Computed values

With vdW-DF2, we obtain for trigonal elemental selenium (uniaxial strain ε = +4.5% along [11-20]) a wavenumber of the lowest-lying optical phonon at the Brillouin zone centre (negative if imaginary) of 91.93 cm-1.
With DFT-PBEsol, we obtain for Ba1 O6 Pb1 Zr2 [Pmm2, no. 25] (remark: doubtful) a hole effective mass (harmonic mean over directions) of 1.717 m_0.
With DFT-HSE06, we obtain for Co1 Cu1 Ni2 Pd4 [P4mm, no. 99] ((001) in-plane biaxial strain of +2%, no out-of-plane cell relaxation) (remark: doubtful: it relaxed to a cell whose proportions differ from the given one's by over 8%) a density of states N(E) averaged over approximately E_F ± 0.2 eV of 0.442 states/eV per atom, a spin polarisation near the Fermi level of -56.78 %, a largest on-site spin moment of 2.316 Bohr magnetons, an E_strain of 14.21 meV/atom and a mean in-plane stress (negative in compression) of 6.280 GPa.
With MACE-MPA-0+D3(BJ) (machine-learned potential), we obtain for In3GaSe3S [Cm] (-1% biaxial strain in the (100) plane) a volume of 28 Å3/atom.
With DFT-r2SCAN, we obtain for Ag2 Au1 Pt1 [R-3m, no. 166] (uniaxial strain ε = +1.2% along [0001]) a volume of 17 Å3/atom.
With MS-PBEl, we obtain for Cd3 Hg2 S1 Se4 [R3m, no. 160] a formation energy of -0.4 eV atom⁻¹.
Calculations on MgTaRu2 [P4/mmm] with SevenNet-0 (machine-learned potential) yield a Hill shear modulus of 32.80 GPa, a Hill-averaged Young's modulus of 89.69 GPa, an elastic stiffness constant C11 of 223.5 GPa, an elastic stiffness constant C12 of 110.6 GPa, an elastic stiffness constant C13 of 93.22 GPa and an elastic stiffness constant C33 of 98.53 GPa.
With r²SCAN+D3(BJ), we obtain for Br2 C4 F6 Te1 [C2/c, no. 15] (remark: doubtful) a m_e* of 3.48 m_0.
With N12, we obtain for Cu1 Dy2 O4 [I4/mmm, no. 139] a net magnetization of 1.4 μ_B/atom.
With MS0, we obtain for silicon(IV) oxide [P21, no. 4] (remark: doubtful) a hole effective mass (harmonic mean over directions) of 2.657 m_0.
With PET-OMAD-S (machine-learned potential), we obtain for LaRuC2 [Amm2] a Hill shear modulus of 39.79 GPa, a Hill-averaged Young's modulus of 109.5 GPa, a relative energy E_rel (reference: Cmcm structure) of 59.30 meV/atom, a ν_VRH of 0.376, a polycrystalline longitudinal sound velocity of 5.216 km s⁻¹ and a shear sound speed (polycrystalline) of 2.322 km s⁻¹.
With DFT-PBEsol, we obtain for LiMgCu12Al2 [Imm2] (-0.8% biaxial strain in the (010) plane) a volume of 12 Å3/atom.
Calculations on VS2H [R3m] with rVV10 yield a m_e* of 1.03 m_0.
With rev-vdW-DF2, we obtain for germanium(II) bromide [P63mc, no. 186] a volume of 29 Å3/atom. Experimentally, GeBr2 (P21/c) has a volume of 30.49 Å³/atom (diffraction).
With SevenNet-l3i5 (machine-learned potential), we obtain for Rb1 Se2 Tm1 [R-3m, no. 166] a Hill shear modulus of 20.63 GPa, a Hill-averaged Young's modulus of 51.80 GPa, an elastic stiffness constant C11 of 67.89 GPa, an elastic stiffness constant C12 of 19.51 GPa, an elastic stiffness constant C13 of 20.34 GPa and an elastic stiffness constant C33 of 61.70 GPa.
With vdW-DF2, we obtain for Cd1 Co1 O2 [P4/mmm, no. 123] a volume of 13 Å3/atom.